{"compound": "Co3Al5", "space_group": "Pm", "method": "r2SCAN", "calculated VBM–CBM gap [eV]": 0.00}
{"compound": "argutite (GeO2)", "system": "ε_[001] = +2%, uniaxial", "method": "HSE06@PBE", "calculated VBM–CBM gap [eV]": 3.24, "observed": "unstrained GeO2 (rutile, P42/mnm): band gap 4.6 eV (single crystal, spectroscopic ellipsometry)"}
{"compound": "SrAgBi", "space_group": "P6_3/mmc", "method": "PBEsol", "calculated VBM–CBM gap [eV]": 0.00}
{"compound": "moissanite-6H (SiC)", "system": "initial space group P63mc", "method": "HSEsol", "calculated VBM–CBM gap [eV]": 2.90, "observed": "band gap 3.0 eV (6H, 300 K)"}